DFT results

With DFT (PBEsol), we obtain for ordered K0.75Na0.75Li1.5As (Cm, no. 8) a formation enthalpy of -0.43 eV per atom. With SevenNet-0 (machine-learned potential), we obtain for Cd3Al2SiO8 (Cm, no. 8) a formation enthalpy of -1.95 eV per atom. With DFT (PBE), we obtain for Na2WF4Cl2 (P4/mmm, no. 123) a formation enthalpy of -1.70 eV per atom. With DFT-LDA, we obtain for PbSi2C2Sn (P3m1, no. 156) (remark: doubtful: it includes the strain energy of another functional's geometry) a formation enthalpy of 0.07 eV per atom. Calculations on Pt3Ni3GeSi2 (P-6, no. 174) with PET-OMat-S (machine-learned potential) yield a formation enthalpy of -0.55 eV per atom. Calculations on BaSr2PAs (P4mm, no. 99) with PET-OMat-S+D3(BJ) (machine-learned potential) yield a formation enthalpy of -0.87 eV per atom. Calculations on NiAgCu2 (P2, no. 3) with SevenNet-0 (machine-learned potential) yield a formation enthalpy of 0.16 eV per atom. Calculations on ordered GaSe0.5S0.5 (P-3m1, no. 164) with PBE+D3(BJ) yield a formation enthalpy of -0.63 eV per atom. Calculations on Y2PCl3 (P4/mmm) with DFT (PBEsol) yield a formation enthalpy of -1.80 eV per atom. Calculations on CoNi3GeSi3 (Pm, no. 6) with DFT (PBEsol) yield a formation enthalpy of -0.52 eV per atom. With WC, we obtain for MnRu3 (Pmmm) (remark: doubtful: it includes the strain energy of another functional's geometry) a formation enthalpy of 0.11 eV per atom. Calculations on ordered InCl0.5Br0.5 (Amm2, no. 38) with PET-MAD-S 1.6 (machine-learned potential) yield a formation enthalpy of -0.91 eV per atom. With DFT (PBE), we obtain for SrPbHf2O6 (Pmm2, no. 25) (remark: doubtful: it includes the strain energy of another functional's geometry) a formation enthalpy of -2.88 eV per atom. With PET-OMAD-S (machine-learned potential), we obtain for ordered Sc0.8In0.2N (I4/mmm, no. 139) a formation enthalpy of -1.62 eV per atom. With DFT (PBE), we obtain for NiAs-type titanium monosulphide a formation enthalpy of -1.43 eV per atom. As measured, it has a formation enthalpy of -269 kJ/mol (hexagonal, 298 K). With DFT (r2SCAN), we obtain for In5NP3As (Imm2, no. 44) a formation enthalpy of -0.23 eV per atom. Calculations on ordered BaZr0.75Hf0.25O3 (P4/mmm, no. 123) with DFT (r2SCAN) yield a formation enthalpy of -3.61 eV per atom. With SCAN, we obtain for lithiophilite (lithium manganese(II) phosphate) (remark: not the ground state; doubtful: it includes the strain energy of another functional's geometry) a formation enthalpy of -2.50 eV per atom. Calculations on Sr3Hf2SnO9 (P4/mmm, no. 123) with DFT (r2SCAN) yield a formation enthalpy of -3.31 eV per atom. Calculations on SrLi3AuSb2 (R3m, no. 160) with DFT (PBEsol) yield a formation enthalpy of -0.73 eV per atom. Calculations on YAuO3 (R32, no. 155) with MACE-MPA-0 (machine-learned potential) yield a formation enthalpy of -1.63 eV per atom. With SevenNet-0 (machine-learned potential), we obtain for SrPbO3 (Pm-3m) a formation enthalpy of -1.64 eV per atom. Measurements on SrPbO3 (Pnma) find a formation enthalpy of -949.4 kJ/mol, or -1.968 eV/atom (powder, 298.15 K, isoperibol solution calorimetry in 6M HCl). With DFT (PBEsol), we obtain for ordered Na0.5Li0.5Ta0.5Nb0.5O3 (R3, no. 146) (remark: doubtful: it includes the strain energy of another functional's geometry) a formation enthalpy of -2.68 eV per atom. With PBE+D3(BJ), we obtain for rutile-type silicon(IV) oxide a formation enthalpy of -2.70 eV per atom. Measurements on it find a formation enthalpy of -874.4 kJ/mol (stishovite, 298 K). With MS2, we obtain for scandium orthotantalate (ScTaO4) (P2_1, no. 4) (remark: doubtful: it includes the strain energy of another functional's geometry) a formation enthalpy of -3.33 eV per atom. With SevenNet-l3i5 (machine-learned potential), we obtain for SrC2N2Se2 (C2/c, no. 15) a formation enthalpy of -0.39 eV per atom. With r2SCAN+rVV10, we obtain for 3R-MoSSe (R3m, no. 160) a formation enthalpy of -0.90 eV per atom. With DFT (PBE), we obtain for Co2NiPt (I4/mmm, no. 139) a formation enthalpy of -0.06 eV per atom. Calculations on ordered Sn0.5Si1.5GeC (Cmm2, no. 35) with DFT (PBEsol) yield a formation enthalpy of 0.35 eV per atom. Calculations on W4S3Te5 (Pm) with vdW-DF-cx (remark: doubtful: it includes the strain energy of another functional's geometry) yield a formation enthalpy of -0.29 eV per atom. With DFT (r2SCAN), we obtain for TiWRuCo (P4mm) (remark: doubtful: it includes the strain energy of another functional's geometry) a formation enthalpy of -0.19 eV per atom. With DFT (PBE), we obtain for HfTi2N3 (C2/m, no. 12) a formation enthalpy of -1.81 eV per atom.